Calculated properties

ordered AlP0.5As0.5 (space group Cm) was studied in PBE, where its enthalpy of formation equals -0.55 eV per atom.
Within PBEsol, Li2Au5 (space group C2/m) is found to have an enthalpy of formation of -0.27 eV per atom.
Within PBEsol, a P dopant on a Si site (P_Si) (site 3 of 7) in ordered Ge0.125Si0.875 (space group P1) (1-in-28 replacement) is found to have a substitutional energy of 0.13 eV.
Within vdW-DF-cx, a (001)-oriented PtCo2Si6 surface (space group Immm) (11.5 Å thick film) (remark: doubtful: it includes the strain energy of another functional's geometry) is found to have a surface energy per unit area of 2.14 J m-2.
Within PW91, anatase (TiO2) is found to have a cell volume per atom of 11.7 A^3/atom. When TiO2 (I41/amd) is measured, the volume is 11.36 Å³/atom (diffraction).
Within PBE+D3(BJ), CdBiO2Cl (space group P21/m) is found to have a unit cell dimension a of 6.092 Å, a lattice parameter b of 4.198 Å, a cell parameter along the c axis of 7.604 Å, a volumetric mass density of 6.759 g/cm³, a mean distance to the closest neighbouring atom of 2.260 Å and a cell angle beta (conventional cell) of 100.8 deg. Experiment gives it a = 7.588, b = 4.14, c = 6.059 Å (293 K, powder X-ray diffraction, on the paper's own axes).
Within TPSS, a neutral Pt vacancy in PtHg4 (space group Im-3m) (25-atom cell, Hg-rich) (remark: doubtful: it includes the strain energy of another functional's geometry) is found to have a formation energy of 1.56 eV.
Within r2SCAN, SnSi5C6 (space group P3m1) is found to have a calculated largest eigenvalue gap in the neighborhood of the Fermi level of 1.009 eV and a calculated energy separation between the highest filled and lowest empty states of 1.009 eV.
Within PBE, Mg2Zn3CdO6 (space group Cm) (remark: doubtful) is found to have a harmonic mean of the directional hole effective masses of 0.795 m_e.
A free-standing 2D crystal of CoC2N2S2 (space group C2/m) (2-layer slab) was studied in PBE, where its highest spin moment of any atom equals 0.799 μB.
a (11-20)-oriented δ-WN surface (4.3 Å thick film) was studied in revPBE, where its calculated electronic band gap equals 0.00 eV.
Within PBEsol, a Si dopant on an Al site (Si_Al) (site 4 of 6) in Al8As7Bi (space group Pmm2) (1-in-16 replacement) (remark: doubtful) is found to have a substitutional energy of 1.63 eV.
a (010)-oriented Ge2N2O surface (space group Cmc21) (5.8 Å thick film) was studied in PBE, where its mean distance to the closest neighbouring atom equals 1.788 Å, its film thickness measured between the outermost atomic centers equals 4.394 Å and its minimum distance between any two atoms equals 1.754 Å.
Within PBE+D3(BJ), a Ge dopant on a Ga site (Ge_Ga) in GaNO4 (space group I-4) (1-in-4 replacement) (remark: doubtful: it includes the strain energy of another functional's geometry) is found to have a substitutional energy of 1.65 eV.
Neutral Ag on the Li site (Ag_Li) (next to 8 Li) in Li3Ag (space group Fm-3m) (32-atom host supercell) was studied in r2SCAN, where its average outward relaxation of the first-neighbor shell around the defect equals -0.053 Å and its maximum displacement of a host atom from its unrelaxed position equals 0.053 Å.
A (001) film of Fe3Ni2 (about 13 Å thick ({100} on the underlying tetragonal axes)) was studied in PBE, where its total magnetic moment per atom equals 1.82 μB per atom.
Within PBEsol, a neutral missing Te atom (V_Te) in Cd3SeTe2 (space group C2) (24-atom supercell, elemental reference states) is found to have a formation energy of 2.18 eV.
In2PSb (space group P3m1) was studied in PET-OMAD-S (machine-learned potential), where its cell volume per atom equals 29.8 A^3/atom.
Cd4MgZn3Te8 (space group I-4m2) was studied in PET-OMAD-S+D3(BJ) (machine-learned potential), where its Hill-averaged shear modulus G_H equals 16.18 GPa, its Hill Young's modulus E_H equals 43.52 GPa, its ω_max(Γ) of the simulation cell equals 279.9 cm⁻¹, its mixing enthalpy with respect to P-4m2 CdZnTe2 and P-4m2 CdMgTe2 equals 3.628 meV atom⁻¹, its Hill-averaged Poisson ratio equals 0.345 and its isotropic aggregate V_P equals 3.445 km s⁻¹.
Within PBEsol+D3(BJ), a (11-20)-oriented AlBN2 surface (space group P3m1) (8.6 Å thick film) is found to have an E_vac − E_VBM of 5.17 eV.
NaLi3Nb4O12 (space group R3) was studied in SevenNet-l3i5 (machine-learned potential), where its v_t (polycrystal) equals 2.789 km s⁻¹ and its Debye temperature from elastic constants equals 404.6 K.
Within PBE+D4, a free-standing 2D crystal of Tl2O (space group R-3m) (1 ML) is found to have an E_vac − E_VBM of 4.72 eV.
Within PBE, a (10-10)-oriented anti-CdI2-type Ti2O surface (12.9 Å thick film) is found to have a mean distance to the closest neighbouring atom of 2.093 Å, a film thickness measured between the outermost atomic centers of 11.60 Å and a minimum distance between any two atoms of 2.001 Å.
Within vdW-DF-C09, a (0001)-oriented hcp Ir surface (space group P63/mmc) (20.0 Å thick film) (remark: doubtful: it includes the strain energy of another functional's geometry) is found to have a surface energy per unit area of 3.15 J m-2.